First-principles data

At the r²SCAN+SOC level, Ga5AsSb4 [R3m, rhombohedral] shows a cell volume per atom of 28 Å^3/atom.

According to PBEsol+SOC, Sb3Se2 [R-3m, rhombohedral] (-3.6% isotropic strain within the (0001) plane) has a DOS within ~0.2 eV of E_F of 0.474 states/eV per atom and a half-trace of the in-plane stress tensor (compression negative) of -2.450 GPa.

According to rVV10, VNIBr3 [P-1, triclinic] (remark: doubtful) has a hole effective mass (harmonic mean over directions) of 1.537 mₑ.

At the LDA+U level, CaHfO3 [R-3] shows a calculated VBM–CBM gap of 5.1 eV.

According to r2SCAN meta-GGA, tetragonal tungsten trioxide [P4/ncc, tetragonal] (+3% axial strain along [110] at fixed cross-section) (remark: without LO-TO splitting) has an ω_max(Γ) of 1077 cm-1.

At the rVV10 level, SiAs (silicon arsenide) [R-3m, rhombohedral] shows a highest Gamma-point phonon wavenumber of the calculated cell of 503.4 cm-1.

According to DFT (PBEsol), Ga2NAs [P3m1, trigonal] (+1% isotropic strain within the (11-20) plane) (remark: without LO-TO splitting) has an ω_max(Γ) of 595 cm-1.

According to HSE06 hybrid DFT, FePbF6 [R-3, rhombohedral] has a net magnetic moment μ of 0.5 Bohr magnetons per atom.

According to RS-DDH, KAlH2 [Cmcm] has a calculated VBM–CBM gap of 2.2 eV.

At the GW (G₀W₀@r²SCAN) level, BaAg2GeSSe3 [P1, triclinic] (uniaxial [100] strain of +2%) shows a calculated minimum direct energy gap of 1.588 eV.

According to DFT (PBEsol), Cs2YbCl4 [I4/mmm, tetragonal] (+0.75% isotropic strain within the (001) plane) has a cell length c of 16.94 Å, a ρ_calc of 4.042 g/cm^3, a mean NN distance of 2.867 Å and an out-of-plane strain ε_⊥ for the (001) orientation of -0.352 %.

At the DFT-LDA level, MgPd2Sn [Fm-3m] shows a min. optical phonon freq. at Γ (imag. as negative) of 100.9 cm-1.

At the PET-OMAD-S (machine-learned potential) level, HfSb2 [P4/nmm] shows a cell volume per atom of 24 Å^3/atom. In the lab, HfSb2 (Pnnm) shows a volume of 24.00 Å³/atom (diffraction).

According to DFT (PBEsol), MgLa2Ag [Fm-3m, cubic] has a formation energy from the elements of -0.1 eV per atom.

At the TPSSh level, Sc2Ga3N5 [Imm2] shows a calculated VBM–CBM gap of 3.2 eV.

According to optB86b-vdW, ZnAsS3 [C2/m, monoclinic] has a hole effective mass (harmonic mean over directions) of 0.670 mₑ.

According to MGGAC, Mg4Zn2S3Se3 [P3m1, trigonal] has a hole effective mass (harmonic mean over directions) of 0.697 mₑ.

According to M05-2X, AgIn5Te8 [P-42m, tetragonal] has a calculated minimum direct energy gap of 3.465 eV. Experiment gives AgIn5Te8 (alloy, I-42m) a band gap of 0.99 eV (UV-vis absorption).

According to SevenNet-l3i5 (machine-learned potential), Hf3CN2 [I4/mmm, tetragonal] has an elastic stiffness coefficient c44 of 125.3 GPa, a ν_VRH of 0.271, a longitudinal sound velocity v_l (polycrystalline) of 5.802 km/s, a transverse elastic wave velocity in the polycrystal of 3.252 km/s and a Debye characteristic temperature from elastic data of 470.6 K.

At the r²SCAN+SOC level, La2Sc [Cmcm, orthorhombic] shows a DOS within ~0.4 eV of E_F of 1.613 states/eV per atom.

According to DFT (PBEsol), HgAlTeI [P3m1, trigonal] (remark: doubtful: it relaxed to a cell whose proportions differ from the given one's by over 8%) has a hole effective mass (harmonic mean over directions) of 0.724 mₑ, a Hill shear modulus of 8.94 GPa, a Young's modulus (Voigt–Reuss–Hill average) of 22.38 GPa, an elastic stiffness coefficient c11 of 41.55 GPa and an elastic stiffness coefficient c12 of 11.42 GPa.

At the r2SCAN meta-GGA level, IrAu3 [Pm-3m, cubic] (remark: doubtful) shows an electron-phonon interaction constant lambda of 0.423 and an electronic mean free path ℓ at 300 K of 5.998 nm.

According to r2SCAN meta-GGA, HfVInC [P-3m1] has a basal-plane resistivity due to electron-phonon scattering at 300 K of 33.62 μΩ-cm, a phonon-limited resistivity along the c axis at 300 K of 334.8 μΩ-cm, an electron-phonon interaction constant lambda of 1.074 and an electronic mean free path ℓ at 300 K of 5.584 nm.

At the SCAN level, CdZn5S4Te2 [P3m1] shows a hole effective mass (harmonic mean over directions) of 0.296 mₑ.

According to TASK, GeHfO4 [Cmmm, orthorhombic] has an electron effective mass m* of 0.39 mₑ.

At the PET-OMat-S (machine-learned potential) level, SrSc2HfO6 [P-3m1, trigonal] shows an elastic stiffness coefficient c44 of 51.94 GPa, a ν_VRH of 0.338, a longitudinal sound velocity v_l (polycrystalline) of 6.219 km/s, a transverse elastic wave velocity in the polycrystal of 3.079 km/s and a Debye characteristic temperature from elastic data of 428.7 K.

According to DFT (PBEsol), KNbSe3 [R-3, rhombohedral] has a Debye characteristic temperature from elastic data of 166.4 K.

At the DFT (PBEsol) level, RbLi2BiBr3Cl3 [P1, triclinic] (-0.5% isotropic strain within the (100) plane) shows a cell volume per atom of 31 Å^3/atom.

According to PET-OMat-S (machine-learned potential), La2Co5PtAl4 [Cmmm, orthorhombic] has a formation energy from the elements of -0.5 eV per atom.

According to HSE12, CaFe2Si2 [I4/mmm, tetragonal] (uniaxial [100] strain of +1%) has a DOS within ~0.2 eV of E_F of 0.300 states/eV per atom, a spin polarization near the Fermi level of -22.00 % and a maximum local spin moment of 3.208 Bohr magnetons.

According to DFT (PBEsol), HfNbRu2N4 [P3m1, trigonal] (remark: without LO-TO splitting) has an ω_max(Γ) of 640 cm-1.

At the SCAN+rVV10 level, MoRh [P21/m, monoclinic] (fixed TaRh cell) shows a DOS within ~0.2 eV of E_F of 0.871 states/eV per atom and an avg. Fermi velocity v_F of 4.330 10⁵ m/s.